DFT results

Formula, Symmetry, Case, Theory, Volume [Å³/atom], experiment
wurtzite SZn, -, -, PBEsol, 19.2, volume 19.81 Å³/atom (diffraction)
Ni-Ag-Ru compound NiAgRu6, P2/m, -, r²SCAN, 13.7, -
La2MnCo3P4 (lanthanum manganese cobalt phosphide), P-4m2, -, SevenNet-0 (machine-learned potential), 15.1, -
Ta-Pd compound Ta3Pd, Cmmm, at 8 gigapascals, TPSS, 16.5, -
Ti3SbO2, P-3m1, -, PET-OMat-S (machine-learned potential), 13.1, -
Hf2Ge, I4/mcm, +1% uniaxial strain along [001], r²SCAN, 19.3, -
MgPb3Sn2S6 (magnesium lead tin sulfide), P3m1, -, SevenNet-0 (machine-learned potential), 24.7, -
Sr-Ag-Al compound SrAg2Al3, P6/mmm, -, TPSS, 20.1, -
As3GaIn3N, R3m, at 2 gigapascals, PBEsol, 23.2, -
YTaO4 (yttrium tantalum oxide), Cmc21, -1.5% [001] uniaxial strain, r²SCAN, 13.1, unstrained YTaO4 (P2/c): volume 12.22 Å³/atom (diffraction)
Nb-Au compound Nb8Au, I4/mmm, -, r2SCAN+D3(BJ)-ATM, 17.8, -
MgHg5SeTe5, P3m1, -0.75% uniaxial strain along [1-100], PBEsol, 33.2, -